Within r2SCAN, orthorhombic Nb$_{7}$O$_{8}$ [Cmmm] is found to have a bulk modulus of 231 GPa.
Within r²SCAN+U, monoclinic Lu$_{4}$FeSbO$_{10}$ [Pm] is found to have a bulk modulus of 170 GPa.
Within r2SCAN, CoIr7 [Fm-3m] is found to have a bulk modulus of 349 GPa.
CoRu3 [P-3m1] was studied in r2SCAN, where its bulk modulus equals 293 GPa.
orthorhombic MnO [Pca2$_{1}$] was studied in r²SCAN+U, where its bulk modulus equals 109 GPa. In experiments on MnO (manganosite, periclase group, Fm-3m), the bulk modulus is 142 GPa (adiabatic, from compression data, Birch-Murnaghan fit).
Within r²SCAN+rVV10, monoclinic Ba$_{2}$Zr$_{3}$S$_{8}$ [C2/m] is found to have a bulk modulus of 53 GPa.
Within r2SCAN, tetragonal Zr$_{3}$Nb$_{2}$Sn$_{2}$Si [I4/m] is found to have a bulk modulus of 134 GPa.
Within r2SCAN, tetragonal GdTe$_{2}$ [P4/nmm] is found to have a bulk modulus of 61 GPa.
triclinic FeNb$_{5}$O$_{14}$ [P$\bar{1}$] was studied in r2SCAN, where its bulk modulus equals 151 GPa.
Within r²SCAN+U, rhombohedral KMn$_{4}$F$_{12}$ [R$\bar{3}$] is found to have a bulk modulus of 61 GPa.
Fe4O7 [C2/c] was studied in r²SCAN+U, where its bulk modulus equals 133 GPa.
Within PBEsol, trigonal MgTi$_{2}$CN$_{2}$ [P$\bar{3}$m1] is found to have a bulk modulus of 228 GPa.
Within r²SCAN+rVV10, trigonal Pt$_{2}$IrO$_{6}$ [P$\bar{3}$1m] is found to have a bulk modulus of 97 GPa.
Hf4GaSb3 [R3] was studied in r2SCAN, where its bulk modulus equals 117 GPa.
rhombohedral FeIr$_{2}$Cu [R$\bar{3}$m] was studied in r2SCAN, where its bulk modulus equals 249 GPa.
rhombohedral Hf$_{4}$NbC$_{5}$ [R$\bar{3}$m] was studied in r2SCAN, where its bulk modulus equals 259 GPa.
Within r2SCAN, Nb3MoMn8Sn4 [Pm-3m] is found to have a bulk modulus of 114 GPa.
Within r²SCAN+U, orthorhombic Al$_{2}$VO$_{4}$ [Imma] is found to have a bulk modulus of 216 GPa.
Within r2SCAN, hexagonal Ti$_{2}$MoFe$_{6}$ [P6$_{3}$/mmc] is found to have a bulk modulus of 157 GPa.
Within r2SCAN, orthorhombic DyMn$_{8}$Si [Cmcm] is found to have a bulk modulus of 74 GPa.
tetragonal LuMnCoSi$_{2}$ [P4/nmm] was studied in r2SCAN, where its bulk modulus equals 149 GPa.
Within r2SCAN, tetragonal CsAgI$_{2}$ [I4/mcm] is found to have a bulk modulus of 15 GPa.
Within r²SCAN+rVV10, cristobalite-type BAsO$_{4}$ is found to have a bulk modulus of 60 GPa. Measurements on it find a bulk modulus of 49 GPa (powder, high-pressure X-ray diffraction).
Within PBEsol, rhombohedral MgV$_{2}$S$_{3}$ [R$\bar{3}$c] is found to have a bulk modulus of 97 GPa.